We ran r2SCAN on SiGe (R3m) and found that its mean atomic volume is 21.3 A^3/atom.
When 15R-ZnS (R3m) (-0.5% uniaxial strain along [1-100]) is calculated with SevenNet-0 (machine-learned potential), the mean atomic volume is 20.2 A^3/atom. Experimentally, unstrained ZnS (15-layer polytype, R3m) has a volume of 19.85 Å³/atom (diffraction).
When V₂Fe₂Nb₂Sn₅ (Ibam) is calculated with PBE, the mean atomic volume is 18.1 A^3/atom.
When α-Bi is calculated with RPBE, the mean atomic volume is 39.0 A^3/atom. In the lab, Bi (R-3m) shows a volume of 35.38 Å³/atom (diffraction).
We ran vdW-DF-C09 on BiSbSeTe₂ (R3m) and found that its mean atomic volume is 31.5 A^3/atom.
When Ti₂TaNbB₈ (Pmmm) (+3% biaxial strain in the (100) plane) is calculated with PET-OMat-S (machine-learned potential), the mean atomic volume is 9.4 A^3/atom.
When Li₂BaTa₂O₇ (I4/mmm) (-1.5% uniaxial strain along [110]) is calculated with PET-OMat-S (machine-learned potential), the mean atomic volume is 12.4 A^3/atom.
We ran PBE on InY₂AlN₄ (P4̄m2) (+1% uniaxial strain along [100]) and found that its mean atomic volume is 15.2 A^3/atom.
We ran SevenNet-l3i5 (machine-learned potential) on NiMn (R3̄m) and found that its mean atomic volume is 10.9 A^3/atom. Measurements on NiMn (P4/mmm) find a volume of 11.89 Å³/atom (diffraction).
We ran PBE+D3(BJ) on beta-CuCl and found that its mean atomic volume is 19.0 A^3/atom. When CuCl (P63mc) is measured, the volume is 21.25 Å³/atom (diffraction).
We ran PET-OMat-S (machine-learned potential) on GaAlAs₂ (P3m1) and found that its mean atomic volume is 23.7 A^3/atom.
We ran MACE-MPA-0 (machine-learned potential) on InGaAl2O6 (R3) (-1.2% biaxial strain in the (10-10) plane) and found that its mean atomic volume is 9.9 A^3/atom.
When Hf₂N (P4₂/mnm) (at 8 GPa) is calculated with r2SCAN, the mean atomic volume is 14.7 A^3/atom.
When PtAgCuAl (Pmmm) (at 6 GPa) is calculated with PET-MAD-S 1.6 (machine-learned potential), the mean atomic volume is 13.9 A^3/atom.
We ran PET-OMAD-S (machine-learned potential) on epsilon-Ag3Sn (Pmmn) (+0.75% biaxial strain in the (001) plane) and found that its mean atomic volume is 18.2 A^3/atom. Measurements on unstrained Ag3Sn (Pmmn) find a volume of 18.49 Å³/atom (diffraction).
When Rb₃NiV₂O₈ (P3̄m1) is calculated with PBE+U, the mean atomic volume is 16.8 A^3/atom.
When RhPtCu₃Al₁₀ (Pm) is calculated with PBEsol, the mean atomic volume is 16.4 A^3/atom.
When Bi₆Te₅Se (P3m1) is calculated with PET-OMAD-S+D3(BJ) (machine-learned potential), the mean atomic volume is 30.9 A^3/atom.
When SrSnO3 (Imma) is calculated with r2SCAN (remark: doubtful), the mean atomic volume is 13.3 A^3/atom. Measurements on SrSnO3 (Pnma) find a volume of 13.07 Å³/atom (diffraction).
When Mo3Sb7 (Im-3m) (at 4 GPa) is calculated with r2SCAN, the mean atomic volume is 21.6 A^3/atom.
We ran PBE on VGeSi (I4mm) and found that its mean atomic volume is 13.9 A^3/atom.
When Mg2GeSiO6 (R3) is calculated with MACE-MPA-0 (machine-learned potential), the mean atomic volume is 9.6 A^3/atom.
We ran PBEsol on AuCu (P63/mmc) and found that its mean atomic volume is 16.7 A^3/atom. Experimentally, AuCu (P4/mmm) has a volume of 14.39 Å³/atom (diffraction).
We ran PET-OMAD-S (machine-learned potential) on Mg3Zn2CdS3Se3 (P31m) (+1.2% uniaxial strain along [0001]) and found that its mean atomic volume is 23.5 A^3/atom.
When Al₄NP₂As (Amm2) (at 8 GPa) is calculated with PBE, the mean atomic volume is 17.1 A^3/atom.
We ran PBEsol on Zr₂SnO₃ (P6̄m2) and found that its mean atomic volume is 13.9 A^3/atom.
When Ti₂GaAl (Cmmm) (-1.5% biaxial strain in the (100) plane) is calculated with PBEsol, the mean atomic volume is 15.2 A^3/atom.
When ZrNbH₄ (R3̄m) is calculated with PET-OMat-S (machine-learned potential), the mean atomic volume is 8.6 A^3/atom.
When HfZr₂TiO₈ (P2) is calculated with r2SCAN, the mean atomic volume is 13.5 A^3/atom.
When Ag₂TaNbO₆ (R3) (+2% biaxial strain in the (0001) plane) is calculated with PBE, the mean atomic volume is 12.8 A^3/atom.
When W2SSe3 (Pmm2) is calculated with PET-OMat-S+D3(BJ) (machine-learned potential), the mean atomic volume is 19.4 A^3/atom.
When Hf₃Nb₃Al₂C₄ (P3̄m1) (+0.75% uniaxial strain along [0001]) is calculated with PET-MAD-S 1.6 (machine-learned potential), the mean atomic volume is 14.3 A^3/atom.